## CoF₂ (space group P4₂/mnm, tetragonal)
BEEF-vdW results
remark: in its own antiferromagnetic order
total magnetic moment per atom: 0.00 Bohr magnetons per atom

## MoI₂ (space group Cmce, orthorhombic)
SCAN results
total magnetic moment per atom: 0.00 Bohr magnetons per atom

## Co₂B (space group I4/mcm, tetragonal)
r2SCAN meta-GGA results
total magnetic moment per atom: 0.89 Bohr magnetons per atom
experimental value: saturation moment per atom 0.507 μB (Al2Cu type, bulk magnetic measurements)

## L21 Ru₂MnSi
HSE06 hybrid DFT results
remark: in its own antiferromagnetic order
total magnetic moment per atom: 0.00 Bohr magnetons per atom

## layered LiVO₂ (space group R3̄m, rhombohedral)
r2SCAN+D3 results
remark: in its own antiferromagnetic order
total magnetic moment per atom: 0.00 Bohr magnetons per atom

## EuO (space group Fm-3m)
r2SCAN meta-GGA results
total magnetic moment per atom: 3.48 Bohr magnetons per atom
experimental value: saturation moment per atom 3.5 μB (cubic)

## C14 TiCr₂
r2SCAN+D4 results
total magnetic moment per atom: 0.00 Bohr magnetons per atom

## B2 YRh (space group Pm3̄m, cubic)
HSEsol results
total magnetic moment per atom: 0.00 Bohr magnetons per atom

## bcc Nb
optB86b-vdW results
total magnetic moment per atom: 0.00 Bohr magnetons per atom

## CrCl3 (space group C2/m)
HSE06+D3 results
remark: D3 may have made this false
total magnetic moment per atom: 0.75 Bohr magnetons per atom
experimental value: CrCl3 (R-3): saturation moment per atom 0.72 μB (in a saturating field, magnetometry)

## face-centered cubic Ir
BEEF-vdW results
total magnetic moment per atom: 0.00 Bohr magnetons per atom

## Nowotny chimney-ladder Mn₁₅Si₂₆
PBE0 results
remark: in its own antiferromagnetic order
total magnetic moment per atom: 0.00 Bohr magnetons per atom

## Ce7Ni3 (space group P63mc)
DFT (PBEsol) results
remark: it relaxed far from the starting structure
total magnetic moment per atom: 0.00 Bohr magnetons per atom

## hexagonal Sc3In (space group P63/mmc)
RPBE results
total magnetic moment per atom: 0.39 Bohr magnetons per atom
experimental value: saturation moment per atom 0.0413 μB

## delta-MoN (space group P6₃mc, hexagonal)
vdW-DF3-opt2 results
total magnetic moment per atom: 0.00 Bohr magnetons per atom

## VOCl (space group Pmmn, orthorhombic)
revTPSS results
remark: it relaxed far from the starting structure; in its own antiferromagnetic order
total magnetic moment per atom: 0.00 Bohr magnetons per atom